DFT results

[r²SCAN, harmonic] LiZnP (F-43m): min. optical phonon freq. at Γ (DFT-r2SCAN, neg. if imag.) = 233 cm-1, highest Γ-point phonon frequency without LO-TO splitting (r2SCAN) = 377 cm-1, lowest r2SCAN phonon frequency at zone-boundary points q = G/2 (negative if imaginary) = 98 cm-1, largest imaginary phonon frequency (r2SCAN, given as negative, 0 if none) = 0 cm-1, maximum phonon wavenumber at the r2SCAN level = 427 cm-1, mean vibrational frequency from the r²SCAN functional = 256 cm-1; vs experiment: highest zone-centre phonon = 363 cm⁻¹ (Raman scattering)
[r²SCAN, harmonic] YCa5Li15F28 (P4mm): min. optical phonon freq. at Γ (DFT-r2SCAN, neg. if imag.) = 30 cm-1, highest Γ-point phonon frequency without LO-TO splitting (r2SCAN) = 623 cm-1, lowest r2SCAN phonon frequency at zone-boundary points q = G/2 (negative if imaginary) = -90 cm-1, largest imaginary phonon frequency (r2SCAN, given as negative, 0 if none) = -90 cm-1, maximum phonon wavenumber at the r2SCAN level = 651 cm-1
[r²SCAN, harmonic] PbCaSr (Pnma), element: Sr: min. optical phonon freq. at Γ (DFT-r2SCAN, neg. if imag.) = 50 cm-1, highest Γ-point phonon frequency without LO-TO splitting (r2SCAN) = 183 cm-1, lowest r2SCAN phonon frequency at zone-boundary points q = G/2 (negative if imaginary) = 31 cm-1, largest imaginary phonon frequency (r2SCAN, given as negative, 0 if none) = 0 cm-1, maximum phonon wavenumber at the r2SCAN level = 190 cm-1, mean vibrational frequency from the r²SCAN functional = 102 cm-1
[r²SCAN, harmonic] AlCuO2 (Fd-3m): min. optical phonon freq. at Γ (DFT-r2SCAN, neg. if imag.) = -94 cm-1, highest Γ-point phonon frequency without LO-TO splitting (r2SCAN) = 653 cm-1, lowest r2SCAN phonon frequency at zone-boundary points q = G/2 (negative if imaginary) = -85 cm-1, largest imaginary phonon frequency (r2SCAN, given as negative, 0 if none) = -94 cm-1, maximum phonon wavenumber at the r2SCAN level = 695 cm-1; vs experiment: AlCuO2 (delafossite 3R, R-3m): highest zone-centre phonon = 773 cm⁻¹ (powder, 300 K, Raman spectroscopy)
[r²SCAN, harmonic] rutile TiO2 (P42/mnm): min. optical phonon freq. at Γ (DFT-r2SCAN, neg. if imag.) = 75 cm-1, highest Γ-point phonon frequency without LO-TO splitting (r2SCAN) = 811 cm-1, lowest r2SCAN phonon frequency at zone-boundary points q = G/2 (negative if imaginary) = 48 cm-1, largest imaginary phonon frequency (r2SCAN, given as negative, 0 if none) = -22 cm-1, maximum phonon wavenumber at the r2SCAN level = 812 cm-1; vs experiment: highest zone-centre phonon = 826 cm⁻¹ (rutile, single crystal, B2g mode)
[r²SCAN, harmonic] RaPb2F6 (P-3m1): min. optical phonon freq. at Γ (DFT-r2SCAN, neg. if imag.) = 30 cm-1, highest Γ-point phonon frequency without LO-TO splitting (r2SCAN) = 315 cm-1, lowest r2SCAN phonon frequency at zone-boundary points q = G/2 (negative if imaginary) = 24 cm-1, largest imaginary phonon frequency (r2SCAN, given as negative, 0 if none) = 0 cm-1, maximum phonon wavenumber at the r2SCAN level = 334 cm-1, mean vibrational frequency from the r²SCAN functional = 153 cm-1